1. monoclinic Zn2CsI5 in C2: hybrid DFT (HSE06) theoretical band gap 4.19 eV
2. monoclinic AlYN2 in C2/m: HSE06@PBE theoretical band gap 2.25 eV
3. tetragonal CdAg2GeS4 in I-42m: B1WC theoretical band gap 1.46 eV; vs experiment: CdAg2GeS4 (orthorhombic): band gap = 2.32 eV
4. monoclinic Pt5Cr in Pm, uniaxial [010] strain of +1.2%: HSE03 theoretical band gap 0.00 eV
5. tetragonal CS2 (carbon bisulfide) in P42/mnm: mBJ theoretical band gap 3.59 eV
6. rhombohedral SbBTe in R-3m: hybrid DFT (HSE06) theoretical band gap 0.00 eV
7. tetragonal CdGeAs2 (cadmium germanium diarsenide) in P-4m2, cell parameters taken from ZnGeAs2: DFT (r2SCAN) theoretical band gap 0.00 eV; vs experiment: unstrained CdGeAs2 (I-42d): band gap = 0.57 eV
8. tetragonal Sn2PbSrO6 in I-42m, +3% (100) biaxial strain: r²SCANh theoretical band gap 2.63 eV
9. C15 Ni2Ca in Fd-3m: AM05 theoretical band gap 0.00 eV; vs experiment: band gap = 0 eV (a metal, no gap)
10. tetragonal GaPt6Ge in I-42m, under biaxial strain of +1.6% in the (001) plane, other dimensions fixed: hybrid DFT (HSE06) theoretical band gap 0.00 eV
11. cubic Pd5Ca in F-43m: PBEsol+U+SOC theoretical band gap 0.00 eV
12. tetragonal Ni6FeZr in P4/mmm: r²SCAN+rVV10 theoretical band gap 0.00 eV
13. C2H12B2N2 in P21/c: DFT (LDA) theoretical band gap 5.68 eV
14. orthorhombic Al3Au3Zr2Sc in Amm2, +1% (001) biaxial strain: rSCAN theoretical band gap 0.00 eV
15. α-CO in P213: HSE06+D3 theoretical band gap 8.05 eV
16. C12H14N4O6Zn in P-1: evGW0@r²SCAN theoretical band gap 5.80 eV
17. monoclinic TaSrBr7 in P21/m: hybrid DFT (HSE06) (remark: doubtful: the cells may differ in a second way, such as a distortion that only some of them made, so their differences needn't come from the stated change) theoretical band gap 2.26 eV
18. trigonal Ga2In2SSe5 in P-3m1: rev-vdW-DF2 theoretical band gap 0.00 eV
19. anti-K2NiF4-type Ca4As2O, -0.75% (100) biaxial strain: vdW-DF-cx theoretical band gap 1.25 eV
20. monoclinic Al3In3As4P2 in Cm, P = 0.5 GPa: evGW@r²SCAN theoretical band gap 1.91 eV
21. trigonal Cd5BeTe6 in P3m1, +1.2% (11-20) biaxial strain: DFT (r2SCAN) theoretical band gap 1.19 eV
22. LuFeSi in P-62m: hybrid DFT (HSE06) (remark: doubtful: the cell isn't fully relaxed) theoretical band gap 0.00 eV
23. LuAgSi in P-62m, +1.12% shear strain between [1-100] and [11-20]: revTPSS theoretical band gap 0.00 eV
24. trigonal V2HfSSe5 in P3m1: TASK theoretical band gap 0.00 eV